Computed values

* trigonal neptunium trihydride (NpH3) (P-3m1, No. 164), +3.6% biaxial strain in the (0001) plane: GAM net magnetization 0.0 μB/atom
* orthorhombic Ag5Ti (Cmmm, No. 65), on the lattice of MnAg5: r2SCAN+rVV10 net magnetization 0.3 μB/atom
* tetragonal CoPt2Sc3 (P4/mmm, No. 123): LDA (VWN) net magnetization 0.0 μB/atom
* tetragonal barium iron molybdenum oxide (Ba2FeMoO6) (P4/mmm, No. 123): DFT-PBEsol net magnetization 0.3 μB/atom; vs expt.: Ba2FeMoO6 (Fm-3m): saturation moment per atom 0.36 μB (powder, SQUID magnetometry)
* tetragonal CoTe2Zn (P-4m2, No. 115): vdW-DF2 net magnetization 0.0 μB/atom
* monoclinic FeNiPd2 (P2/m, No. 10), at 12 GPa: DFT (LDA) net magnetization 1.1 μB/atom
* orthorhombic GePd2SiV2 (Pmc21, No. 26): AM05 net magnetization 0.3 μB/atom
* tetragonal GeInMn (P4/nmm, No. 129): DFT-PBEsol net magnetization 0.7 μB/atom
* MgVN2 (R-3m), spins alternating (11-20) planes: hybrid DFT (HSE06) net magnetization 0.0 μB/atom
* beta-MnO2 (P42/mnm): MS2 net magnetization 0.0 μB/atom
* orthorhombic Co3Si (Cmcm, No. 63): DFT (r2SCAN) net magnetization 0.9 μB/atom
* Heusler Co2MnSi, -2.4% biaxial strain in the (001) plane: PBEsol+SOC net magnetization 1.2 μB/atom; vs expt.: unstrained Co2MnSi (L2_1 full Heusler, Fm-3m): saturation moment per atom 1.248 μB (100 K, SQUID magnetometry)